First-principles data

Calculations on Y3Ga2SnGe (space group Cm) with DFT-r2SCAN yield a calculated bandgap energy of 0.00 eV. Measurements on NpO2 (Fm-3m) find a bulk modulus of 200 GPa. With DFT-PBEsol, we obtain for fluorite neptunia a B0 of 221 GPa. With EAM (force field), we obtain for W2Mo (space group Cmcm) (+2.4% biaxial strain in the (001) plane, other dimensions held) an energy difference ΔE with respect to the unstrained lattice of 36.69 meV per atom and a mean in-plane stress σ∥ (positive = tensile) of 14.76 GPa. With r2SCAN+D3(BJ), we obtain for C10H6Br2AgI4N2 (space group P-1) (at 2 GPa) an a of 6.531 Å, a unit-cell parameter b of 8.458 Å, a length of lattice vector c of 8.223 Å, a D_calc of 3.817 g/cc, a ⟨dNN⟩ of 1.472 Å and a minimum first-shell distance around Br of 2.631 Å. With MVS, we obtain for C10H10O4S2 (space group P-1) an average electron effective mass of 1.76 m₀. With DFT-r2SCAN, we obtain for Y2Fe2O5 (space group P42/m) (remark: doubtful) an enthalpy of formation of -2.63 eV atom⁻¹. With DFT-HSE06, we obtain for Zr2Ti2CN3 (space group R3m) (+2.4% uniaxial strain along [0001]) a near-Fermi-level density of states (DOS, window half-width ≈ 0.2 eV) of 0.269 states/eV per atom. With SOGGA, we obtain for Sn3SeTe2 (space group C2/c) (-2.4% biaxial strain in the (001) plane) an average volume per atom of 28.3 Å³ per atom. With DFT-r2SCAN, we obtain for Y4Au3Zn (space group P4/mmm) an average volume per atom of 22.9 Å³ per atom. Calculations on LuInO3 (space group Cmc21) with MACE-MPA-0+D3(BJ) (machine-learned potential) (remark: doubtful) yield an average volume per atom of 13.3 Å³ per atom. Calculations on cesium hexafluorobromate(V) (CsBrF6) (space group R-3m) (-3% uniaxial strain along [0001]) with DFT-HSE06 yield an average electron effective mass of 1.89 m₀. Calculations on Ta6Co5Cu (space group Immm) with BEEF-vdW yield a total magnetic moment per atom of 0.71 μ_B/atom. With DFT-r2SCAN, we obtain for Ag5Au3 (space group P2/m) a near-Fermi-level density of states (DOS, window half-width ≈ 0.2 eV) of 0.245 states/eV per atom, a G_VRH of 29.34 GPa, a Young's modulus E in the Hill approximation of 81.39 GPa, a Poisson's ratio (Voigt–Reuss–Hill average) of 0.387, an aggregate compressional wave velocity VP of 3.433 km s⁻¹ and a S-wave velocity of the polycrystalline material of 1.474 km s⁻¹. Calculations on Pt4AuZn3 (space group I4/mmm) with rev-vdW-DF2 yield a calculated bandgap energy of 0.00 eV. With rev-vdW-DF2, we obtain for V2MoSe4Te2 (space group P-6m2) a total magnetic moment per atom of 0.19 μ_B/atom. With DFT-r2SCAN, we obtain for Gd2Pt5Si2 (space group P4/mmm) a single-crystal elastic constant C13 of 146.9 GPa, a single-crystal elastic constant C33 of 249.0 GPa, a single-crystal elastic constant C44 of 84.22 GPa, a largest local spin magnetic moment μ_spin of 6.807 Bohr magnetons, a Poisson's ratio (Voigt–Reuss–Hill average) of 0.354 and an aggregate compressional wave velocity VP of 4.035 km s⁻¹. With SevenNet-0 (machine-learned potential), we obtain for Li3MgCr2Pd18 (space group I4mm) (remark: not the ground state) a G_VRH of 38.00 GPa, a Young's modulus E in the Hill approximation of 104.1 GPa, a single-crystal elastic constant C11 of 200.4 GPa, a single-crystal elastic constant C12 of 84.36 GPa, a single-crystal elastic constant C13 of 119.5 GPa and a single-crystal elastic constant C33 of 157.2 GPa. Calculations on CoPd2Ni4 (space group R3m) with MACE-MPA-0 (machine-learned potential) yield an average volume per atom of 12.4 Å³ per atom. With DFT-r2SCAN, we obtain for Hg3Zn2Se5 (space group Cm) (+2% uniaxial strain along [100]) a maximum distance from Hg to its first-shell neighbors of 2.688 Å and a ⟨ε⊥⟩ of -0.612 %. Calculations on Fe5Ga (space group P4/mmm) with DFT-PBEsol yield a total magnetic moment per atom of 1.70 μ_B/atom. With PBE0-1/3+SOC, we obtain for Cd2Hg2STe3 (space group P3m1) a calculated minimum direct energy gap of 1.056 eV. Calculations on WCo2 (space group C2/m) (at 3 GPa) with DFT-HSE06 yield a calculated bandgap energy of 0.00 eV. With HSE06+D3(BJ), we obtain for Al2IBr (space group C2/m) a calculated bandgap energy of 1.10 eV. Experiment gives Cs2SnCl6 (Fm-3m) an optical gap of 4.53 eV (powder, diffuse reflectance). With GW (G0W0@PBE), we obtain for vacancy-ordered double perovskite cesium chlorostannate a calculated bandgap energy of 5.15 eV.